Simulation summary

SevenNet-l3i5 (machine-learned potential) gives beta-AlF₃ a formation enthalpy of -3.6 eV/atom. As measured, AlF3 (R-3c) has a formation enthalpy of -1510 kJ/mol (298 K, Kubaschewski thermochemical tables).

r2SCAN+rVV10 gives Hg2ZnTe3 in Imm2 (remark: doubtful: it includes the strain energy of another functional's geometry) a formation enthalpy of -0.3 eV/atom.

PBEsol+D3 gives BaTe2O6 in Cmcm (remark: doubtful: it includes the strain energy of another functional's geometry) a formation enthalpy of -1.7 eV/atom.

r²SCAN predicts that ordered Si₀.₇₅Ge₀.₂₅O₂ in C2, no. 5 has a formation enthalpy of -2.7 eV/atom.

GGA-PBE gives In₃Al₂PAs₄ in Cm, no. 8 a formation enthalpy of -0.3 eV/atom.

rev-vdW-DF2 predicts that PbSnO2 in P21/m has a formation enthalpy of -1.4 eV/atom.

DFT-LDA gives a sheet of Sn3SeS5 in R3 (1 layer) (remark: doubtful: it includes the strain energy of another functional's geometry) a formation enthalpy of -0.5 eV/atom.

MACE-MPA-0+D3(BJ) (machine-learned potential) gives Zn₄SnSiO₈ in F-43m, no. 216 a formation enthalpy of -1.9 eV/atom.